TaCoGe (P4/nmm) | PBEsol | bulk elastic modulus: 223 GPa
Ga₂CuAsS₂ (I-4m2), uniaxial [100] strain of +1% | r2SCAN (remark: without LO-TO splitting) | top zone-centre optical mode: 346 cm^-1
GaCdIr₂ (Cmmm) | r2SCAN+SOC | mean atomic volume: 15.2 Å³/atom
Nb₃MoC₂N₂ (P4/mmm) | r2SCAN+SOC | mean atomic volume: 10.8 Å³/atom
pyrite FeS2 (Pa-3), at 5 GPa | LDA | mean atomic volume: 12.1 Å³/atom; vs experimental value: FeS2 (Pa-3) at ambient pressure: volume = 13.25 Å³/atom (diffraction)
GaCdSbS (R3m) | PBEsol | minimum optical phonon frequency ω_min at the Γ point (imaginary modes negative): 42.97 cm^-1
AgHSe (Aem2), biaxially strained by +2% in the (100) plane | rVV10 | minimum optical phonon frequency ω_min at the Γ point (imaginary modes negative): 47.54 cm^-1
AlCuPt₂ (P4/mmm) | rev-vdW-DF2 | DOS within ~0.2 eV of EF: 0.183 states/eV per atom | average electron speed at the Fermi level: 5.694 10⁵ m/s
BiYNa₂Se₄ (P2/m) | LDA | mean atomic volume: 24.8 Å³/atom
Ti₃Ge (Pm-3m) | optPBE-vdW | DOS within ~0.2 eV of EF: 1.315 states/eV per atom | arithmetic mean of the Voigt and Reuss shear moduli: 44.43 GPa | Hill Young's modulus EH: 118.9 GPa | C11: 143.8 GPa | C12: 111.3 GPa | C13: 111.2 GPa
Cu₄PdSr (P-6m2) | PBEsol | ρλ figure of merit for basal-plane transport: 17.05 10⁻¹⁶ Ω m² | bulk resistivity × MFP, c direction: 15.74 10⁻¹⁶ Ω m² | polycrystalline Poisson's ratio ν (Hill average): 0.313 | vL (polycrystal): 4.574 km s⁻¹ | polycrystalline transverse sound velocity: 2.385 km s⁻¹ | elastic Debye temperature θD: 316.5 K
SnIn₃ (Pm-3m) | PBEsol | average electron speed at the Fermi level: 9.820 10⁵ m/s
Al2In2P3Sb (Pmm2) | LDA (remark: doubtful) | directional harmonic mean hole mass ⟨1/mh*⟩⁻¹: 0.350 m_0
zinc-blende ZnS (F-43m) | PET-MAD-S 1.6 (machine-learned potential) | mean atomic volume: 19.6 Å³/atom; vs experimental value: volume = 19.84 Å³/atom (diffraction)
ThCr2Si2-type Co₂LaP₂ (I4/mmm) | WC | DOS within ~0.2 eV of EF: 0.664 states/eV per atom | electron spin polarization in an energy window around EF: 28.57 % | largest atomic spin magnetic moment: 0.517 μB; vs experimental value: ordered moment = 0.46 μB (single crystal, for Co, 2 K, spontaneous magnetisation per Co)
VTiHfN₃ (P3m1) | r2SCAN | minimum optical phonon frequency ω_min at the Γ point (imaginary modes negative): 135.5 cm^-1